First-principles data

B2 YRh (110) (Pm-3m, no. 221), 9.6 Å slab / rev-vdW-DF2 / WF: 3.8 eV
Mg₅Au (10-10) (R32, no. 155), 4.6 Å slab / DFT-PBE / WF: 3.5 eV
TiMo₃N₂ (010) (Imm2, no. 44), 8.4 Å slab / PW91 / WF: 3.5 eV
rock-salt HfN (Fm-3m), (001) surface, 11.4 Å film / rVV10 / WF: 2.7 eV; vs observed: HfN (Fm-3m): work function = 3.7 eV
orthorhombic palladium diselenide (100), 15.8 Å slab / DFT-r2SCAN / WF: 5.0 eV; vs observed: PdSe2 (puckered pentagonal layered, Pbca): work function = 4.88 eV (film, 20 layers, Kelvin probe force microscopy)
Mn2Fe3 (Immm), (001) surface, 12.5 Å film / DFT-PBE (remark: doubtful) / WF: 4.3 eV
TiNiSi₂ (100) (Pmn2₁, no. 31), 5.7 Å slab / DFT (LDA) / WF: 4.6 eV
MoCo2B4 (Immm), (001) surface, 6.2 Å film / DFT-r2SCAN / WF: 5.1 eV
TiSi (Cmmm), (010) surface, 6.2 Å film / revPBE / WF: 3.2 eV
TiTaWMo (010) (Cmm2, no. 35), 4.5 Å slab / DFT-PBE / WF: 4.3 eV
FeNiB₂ (100) (Pmn2₁, no. 31), 6.1 Å slab / RPBE (remark: doubtful) / WF: 4.8 eV
L12 LuGa₃ (111), 4.9 Å slab / DFT-PBE / WF: 3.5 eV
BaN2 (C2/c), (010) surface, 6.5 Å film / DFT-PBE / WF: 1.9 eV
HgLiTe (100) (Pnma, no. 62), 11.8 Å slab / DFT-PBE (remark: doubtful: the cells may differ in a second way, such as a distortion that only some of them made, so their differences needn't come from the stated change) / WF: 4.3 eV
RhCo (11-20) (R-3m, no. 166), 7.9 Å slab / AM05 / WF: 4.0 eV
TaRhTe4 (Pmn21), sheet, 2 layers / PBE+D3(BJ) / WF: 4.4 eV
Ru (ruthenium metal) (Fm-3m, no. 225), (111) surface, 4.3 Å slab / RPBE / WF: 4.9 eV; vs observed: Ru (P63/mmc): work function = 4.73 eV (contact potential difference)
LiAg₂ (001) (P2/m, no. 10), 13.5 Å slab / DFT (LDA) / WF: 3.6 eV
Li₄SrN₂ (110) (I4₁/amd, no. 141), 4.0 Å slab / WC / WF: 2.4 eV
α-zirconium (11-20), 4.8 Å slab / DFT-r2SCAN / WF: 3.2 eV; vs observed: Zr (α, P63/mmc): work function = 4.05 eV
La₂Sb (100) (I4/mmm, no. 139), 4.7 Å slab / DFT-PBE / WF: 2.7 eV
TiTaCN (11-20) (R3m, no. 160), 7.7 Å slab / DFT-PBE / WF: 3.3 eV
NaBi, (110) surface slab, ~12 Å thick ({100} of the parent cubic lattice), outermost Na replaced by Ag / DFT-PBEsol / WF: 4.5 eV
SiAl₂ (10-10) (P-3m1, no. 164), 17.2 Å slab / DFT-PBE / WF: 4.2 eV